First-principles data

## orthorhombic intermetallic ScZr₄In (space group Cmmm, no. 65)
HSE06 results
V/N: 23.2 Å³/atom

## N-Nb₂O₅, (001) in-plane biaxial strain of -1.2%
r²SCAN results
V/N: 13.9 Å³/atom
lab value: unstrained Nb2O5 (C2/c): volume 11.91 Å³/atom (diffraction)

## trigonal InMnVF₆ (indium manganese vanadium fluoride) (space group P312, no. 149), uniaxially strained by -2.4% along [11-20]
GGA-PBEsol results
V/N: 16.3 Å³/atom

## rhombohedral intermetallic Pt₃Cu₄ (space group R3m, no. 160), (10-10) in-plane biaxial strain of -1.5%
GGA-PBEsol results
V/N: 13.0 Å³/atom

## Bi2Se3 (space group P-3m1)
PBEsol+D3(BJ) results
V/N: 27.6 Å³/atom
lab value: Bi2Se3 (R-3m): volume 28.38 Å³/atom (diffraction)

## trigonal intermetallic CaLaAu₂Pb₂ (space group P-3m1, no. 164)
r²SCAN results
V/N: 26.2 Å³/atom

## monoclinic La₆Bi₃PSe₂ (space group C2/m, no. 12)
r²SCAN results
V/N: 32.4 Å³/atom

## HfMoCN (space group P3m1)
PET-OMat-S (machine-learned potential) results
V/N: 11.4 Å³/atom

## Hf4Nb3C6 (space group R-3m)
SOGGA11 results
V/N: 14.0 Å³/atom

## monoclinic Ta₂Nb₂C₃ (tantalum niobium carbide) (space group C2/m, no. 12)
GGA-PBEsol results
V/N: 12.3 Å³/atom

## orthorhombic intermetallic V₂Pd₃Pt₃ (space group Fmmm, no. 69)
OFR2 results
V/N: 14.4 Å³/atom

## hexagonal Nb₄VC₃ (niobium vanadium carbide) (space group P6₃/mmc, no. 194)
r²SCAN results
V/N: 13.0 Å³/atom